1. SrGeO3 (R-3): r2SCAN volume per atom 12.8 A^3/atom [measured: SrGeO3 (C2/c): volume = 15.91 Å³/atom (293 K, diffraction)]
2. VCo4Zn3 (I4/mmm): r2SCAN volume per atom 11.7 A^3/atom
3. RhPdAuSn (F-43m): r2SCAN volume per atom 16.4 A^3/atom
4. K2CeSnTe4 (P2/m): r2SCAN+rVV10 volume per atom 36.3 A^3/atom
5. Sc5Rh2 (C2/c): r2SCAN volume per atom 21.1 A^3/atom
6. Na2MgUTe4 (P2/m): r2SCAN+rVV10 volume per atom 30.3 A^3/atom
7. Li2IrPdN (P4/mmm): r2SCAN volume per atom 12.0 A^3/atom
8. C6H4Ag2AsNO6 (P2_1): r2SCAN+rVV10 volume per atom 11.8 A^3/atom
9. C16H17N (P2_1): r2SCAN+rVV10 volume per atom 9.1 A^3/atom
10. MgGa3Sn (Pmmn): r2SCAN volume per atom 21.0 A^3/atom
11. Na5Ca2Fe3(PO4)6 (P1): r2SCAN+U volume per atom 11.5 A^3/atom
12. ordered Sr0.75Ca0.25Zn2 (R3m): r2SCAN volume per atom 21.6 A^3/atom